According to an independent-particle absorption spectrum (r2SCAN, shifted to HSE06's gap), RbTeO₃ in #107 (gap: HSE06, wavelength: 589, thickness: 500) has a computed optical absorption edge minus bandgap of 1.43 eV, a refractive index at 589 nm of 2.54 and a birefringence Δn at 589 nm of 0.902.
At the an independent-particle absorption spectrum (r2SCAN, shifted to HSE06's gap) level, La₃AlTiS₇ in #173 shows a computed optical absorption edge minus bandgap of 0.04 eV, a birefringence Δn at 589 nm of 1.039 and a refractive index at 589 nm of 2.43.
At the an independent-particle absorption spectrum (r2SCAN, shifted to HSE06's gap) level, cubic boron arsenide in #216 (gap: HSE06, wavelength: 589, thickness: 500) shows a computed optical absorption edge minus bandgap of 2.28 eV, a refractive index at 589 nm of 3.06 and a birefringence Δn at 589 nm of 0.000. As measured, it has a refractive index of 3.04 (at 908 nm, Fabry-Perot interference).
At the an independent-particle absorption spectrum (r2SCAN+rVV10, shifted to HSE06's gap) level, ThMo₆Se₈ in #148 (gap: HSE06, wavelength: 1550, thickness: 500) shows a computed optical absorption edge minus bandgap of 0.20 eV, a refractive index at 1550 nm of 4.10 and a birefringence Δn at 1550 nm of 0.313.
At the an independent-particle absorption spectrum (r2SCAN+rVV10, shifted to HSE06's gap) level, Ba₁₀ThTe₂₄ in #89 shows a computed optical absorption edge minus bandgap of 1.03 eV, a birefringence Δn at 589 nm of 1.415 and a refractive index at 589 nm of 3.77.
According to an independent-particle absorption spectrum (r2SCAN, shifted to HSE06's gap), molybdenum dioxydichloride (MoO₂Cl₂) in #36 has a computed optical absorption edge minus bandgap of 0.06 eV, a birefringence Δn at 589 nm of 0.407 and a refractive index at 589 nm of 2.25.
At the an independent-particle absorption spectrum (r2SCAN+rVV10, shifted to HSE06's gap) level, Nb₂I₅Br in #59 (gap: HSE06, wavelength: 589, thickness: 30) shows a computed optical absorption edge minus bandgap of 0.18 eV, a refractive index at 589 nm of 1.97 and a birefringence Δn at 589 nm of 0.887.
According to an independent-particle absorption spectrum (r2SCAN, shifted to HSE06's gap), Zn₃Ge₂Te₅ in #8 has a computed optical absorption edge minus bandgap of 0.02 eV, a birefringence Δn at 589 nm of 0.733 and a refractive index at 589 nm of 3.95.